{"formula": "ordered Sn0.5Si0.5O2", "sg": "Cmmm", "case": "+1% axial strain along [100] at fixed cross-section", "xc": "DFT-PBE", "frequency of the lowest Γ-point optical mode (negative values denote imaginary frequencies) [cm^-1]": 150.3, "⟨ε∞⟩": 4.205}
{"formula": "cesium calcium bromide", "sg": "P63/mmc", "xc": "PBE+D3", "atomic volume [Å³ per atom]": 37.8}
{"formula": "ordered Na0.5Li0.5FeP", "sg": "P4mm", "case": "(001)-plane biaxial strain: -0.5%", "xc": "PET-MAD-S 1.6 (machine-learned potential)", "E(ε) − E(0) [meV/atom]": 0.398, "⟨σ∥⟩ (tension positive) [GPa]": -0.828}
{"formula": "K2PO3F", "sg": "Pnma", "case": "-1.2% uniaxial strain along [100]", "xc": "DFT-r2SCAN", "atomic volume [Å³ per atom]": 16.0, "expt.": "unstrained K2PO3F (Pnma): volume 16.29 Å³/atom (diffraction)"}
{"formula": "GaSi2", "sg": "P-3m1", "case": "constrained to the GaAl2 lattice", "xc": "PW91", "remark": "doubtful", "average electron speed at the Fermi level [10⁵ m/s]": 11.32}
{"formula": "Sr2TiFeO6", "sg": "Fm-3m", "case": "+3% axial strain along [110] at fixed cross-section", "xc": "DFT-r2SCAN", "mean nearest-neighbour distance [angstrom]": 2.081, "minimum distance from O to its nearest neighbors [angstrom]": 1.880, "longest O–X distance (X = first-shell neighbor) [angstrom]": 1.963}
{"formula": "WFe", "sg": "Cmmm", "case": "(001)-plane biaxial strain: -1.2%", "xc": "WC", "magnetic moment [μ_B/atom]": 0.00}
{"formula": "H4NF", "sg": "P63mc", "case": "+1% biaxial strain in the (0001) plane, other dimensions held", "xc": "DFT (LDA)", "static dielectric constant ε0": 3.9}
{"formula": "Ga3Al2InN3P3", "sg": "P31m", "case": "(11-20)-plane biaxial strain: +1.5%", "xc": "DFT (LDA)", "E(ε) − E(0) [meV/atom]": 4.140, "⟨σ∥⟩ (tension positive) [GPa]": 2.922}
{"formula": "FeCoSn2", "sg": "P6/mmm", "xc": "DFT-PBEsol", "magnetic moment [μ_B/atom]": 0.41}
{"formula": "CdNi2Br6", "case": "sheet, +2% uniaxial strain in its plane, at right angles to a shortest lattice vector", "xc": "MACE-MPA-0 (machine-learned potential)", "E(ε) − E(0) [meV/atom]": 1.672, "uniaxial membrane stress (negative in compression) [N/m]": 0.624}
{"formula": "NbSbI", "sg": "R3m", "xc": "PBE+D2", "remark": "doubtful: it includes the strain energy of another functional's geometry", "E_f [eV atom⁻¹]": -0.09}
{"formula": "OsIrSe4", "sg": "P2/m", "xc": "DFT (LDA)", "atomic volume [Å³ per atom]": 19.7}
{"formula": "Pb2TiMoO6", "sg": "Fm-3m", "case": "constrained to the Ba2TiMoO6 lattice", "xc": "DFT-PBEsol", "theoretical bandgap energy [eV]": 0.00}
{"formula": "KInF4", "sg": "I-4m2", "xc": "DFT-PBEsol", "electron band mass [m0]": 0.70}
{"formula": "ordered Ge0.25Sn0.75O2", "sg": "C2/m", "xc": "MACE-MPA-0 (machine-learned potential)", "incompressibility [GPa]": 182}